According to WC, Ti4Ru3Ag [#47] (in the Ti4Ru3Cu lattice) has a density of states within about 0.2 eV of the Fermi level of 0.677 states/eV per atom. According to PET-OMat-S (machine-learned potential), Cs4TeSeS4 [#8] has a shear modulus (Hill average) of 5.50 GPa, a Young's modulus (Hill average) of 14.26 GPa, a highest zone-centre vibration of the computed cell of 359.5 cm⁻¹, a Poisson's ratio (Hill average) of 0.298, a longitudinal speed of sound in a polycrystal of 2.254 km/s and a transverse speed of sound in a polycrystal of 1.209 km/s. Experimentally, Mo3Pt (Pm-3n) has a volume of 15.50 Å³/atom (diffraction). According to DFT (PBEsol), Cr3Si-type Mo3Pt has a volume of 15.2 Å³ per atom. According to mBEEF, KNaLi2Be4Sb3P [#8] has a computed band gap of 0.90 eV.